GGA-PBE gives NbW (No. 67) a lattice constant a of 3.230 Å, a lattice constant b of 4.575 Å, a lattice parameter c of 9.215 Å, a density ρ of 13.50 g cm⁻³, an average nearest-neighbor distance of 2.760 Å and a shortest interatomic distance of 2.719 Å.
GGA-PBE predicts that a Pb-for-Nb substitution (PbNb) (site 1 of 2) in Ta2Nb4CN2 (No. 5) (Pb doping level: 8.33%) has a lattice constant a of 5.412 Å, a lattice constant b of 9.340 Å, a lattice parameter c of 4.967 Å, an avg. dopant–NN distance (3 neighbors) of 2.472 Å and a relative variation of the volume per atom of 2.173 %.
GGA-PBEsol gives a Ge-for-In substitution (GeIn) in InGaO3 II (Ge doping level: 25%) a lattice constant a of 3.303 Å, a lattice parameter c of 12.08 Å, an avg. dopant–NN distance (6 neighbors) of 2.138 Å and a relative variation of the volume per atom of -0.951 %.
PBE+D3(BJ) gives Bi3SbSeTe5 (No. 1) a lattice constant a of 4.320 Å, a lattice constant b of 7.472 Å and a lattice parameter c of 10.29 Å.
GGA-PBE predicts that InP (I-4m2) (under -0.5% of biaxial strain in the (001) plane) has a lattice constant a of 4.192 Å and a lattice parameter c of 5.986 Å.
r²SCAN+rVV10 gives an As-for-Se substitution (AsSe) (site 3 of 6) in ordered W0.5Mo0.5Te0.5Se1.5 (No. 1) (1 in every 12 substituted) a lattice constant a of 3.376 Å, a lattice constant b of 5.832 Å, a lattice parameter c of 13.67 Å, an avg. dopant–NN distance (3 neighbors) of 2.506 Å and a relative variation of the volume per atom of -0.828 %.
GGA-PBEsol gives SnGeO4 (Pmmm) a lattice constant a of 3.060 Å, a lattice constant b of 6.513 Å, a lattice parameter c of 6.558 Å, a density ρ of 6.489 g cm⁻³, an average nearest-neighbor distance of 1.953 Å and an average nearest-neighbor distance around Ge (CN = 6) of 1.958 Å.
r²SCAN predicts that LaCuOSe (No. 129) has a lattice constant a of 4.055 Å and a lattice parameter c of 8.814 Å. Measurements on it find a = 4.066, c = 8.812 Å.
GGA-PBEsol gives Fe3PtNi2 (No. 12) a lattice constant a of 8.103 Å, a lattice constant b of 3.579 Å, a lattice parameter c of 5.113 Å, a density ρ of 11.37 g cm⁻³, an average nearest-neighbor distance of 2.490 Å and a β angle of the conventional unit cell of 109.0 °.
GGA-PBEsol predicts that ordered CdS0.5Se0.5 (No. 160) (-3% biaxial epitaxial strain on (0001), i.e. {111} referred to the cubic parent cell) has a lattice constant a of 4.086 Å and a lattice parameter c of 21.13 Å.
GGA-PBEsol gives MgFeF4 (Cmmm) a lattice constant a of 6.665 Å, a lattice constant b of 6.809 Å, a lattice parameter c of 3.023 Å, a density ρ of 3.781 g cm⁻³, an average nearest-neighbor distance of 1.991 Å and a shortest interatomic distance of 1.977 Å.
GGA-PBE predicts that ordered Sn0.5Si0.5O2 (No. 109) has a lattice constant a of 6.464 Å, a lattice parameter c of 5.944 Å, a density ρ of 5.636 g cm⁻³, an average nearest-neighbor distance of 1.823 Å and an average nearest-neighbor distance around Si (CN = 6) of 1.860 Å.
GGA-PBEsol gives a Ga-for-Si substitution (GaSi) in thortveitite-type Y2Si2O7 (1 in every 6 substituted) a lattice constant a of 6.823 Å, a lattice constant b of 9.095 Å, a lattice parameter c of 4.814 Å, an avg. dopant–NN distance (4 neighbors) of 1.820 Å and a relative variation of the volume per atom of 2.372 %.
GGA-PBEsol predicts that Ag substituting for Cu in YCu (Pm-3m) (1 in 16) has a lattice constant a of 3.436 Å, an avg. dopant–NN distance (8 neighbors) of 3.030 Å and a relative variation of the volume per atom of 0.938 %.
r²SCAN gives K2TaSbO6 (P4/mmm) a lattice constant a of 3.985 Å and a lattice parameter c of 7.935 Å.
r²SCAN gives a Br-for-Se substitution (BrSe) (site 4 of 6) in ordered Cd0.6Hg0.2Zn0.2Se (No. 1) (1 in every 20 substituted) a lattice constant a of 7.439 Å, a lattice constant b of 7.437 Å, a lattice parameter c of 11.38 Å, an avg. dopant–NN distance (4 neighbors) of 2.918 Å and a relative variation of the volume per atom of 1.722 %.
GGA-PBEsol predicts that PdSe2 (Pa-3) has a lattice constant a of 6.155 Å.
r²SCAN gives rhombohedral AlF3 a lattice constant a of 4.874 Å and a lattice parameter c of 12.48 Å. Measurements on it find a = 4.92, c = 12.48 Å (D0_14).
GGA-PBE gives Rh3IrO8 (No. 12) a lattice constant a of 9.069 Å, a lattice constant b of 6.257 Å and a lattice parameter c of 4.536 Å.
GGA-PBEsol predicts that a two-dimensional crystal of ZrSSe has a lattice constant a of 3.687 Å, a lattice constant b of 6.378 Å, an average nearest-neighbor distance of 2.578 Å, a geometric thickness (center to center of the outermost atoms) of 3.215 Å and an average nearest-neighbor distance around Se (CN = 3) of 2.684 Å.
GGA-PBE predicts that ordered AgI0.5Br0.5 (No. 129) has a lattice constant a of 4.278 Å, a lattice parameter c of 11.87 Å, a density ρ of 6.458 g cm⁻³, an average nearest-neighbor distance of 2.878 Å and a shortest interatomic distance of 2.805 Å.
GGA-PBEsol predicts that a Si-for-Ge substitution (SiGe) in ScTaGe2Te2 (No. 99) (1 in every 8 substituted) has a lattice constant a of 3.796 Å, a lattice parameter c of 8.369 Å, an avg. dopant–NN distance (8 neighbors) of 2.723 Å and a relative variation of the volume per atom of -0.545 %.
GGA-PBEsol predicts that BiAsO4 (No. 88) has a lattice constant a of 5.107 Å and a lattice parameter c of 11.65 Å. In experiments on BiAsO4 (I41/a), a = 5.08, c = 11.7 Å (tetragonal).
GGA-PBE predicts that LaIrGe3 (No. 107) has a lattice constant a of 4.474 Å and a lattice parameter c of 10.17 Å. As measured, LaIrGe3 (I4mm) has a = 4.434 Å (single crystal, 300 K, single-crystal X-ray diffraction).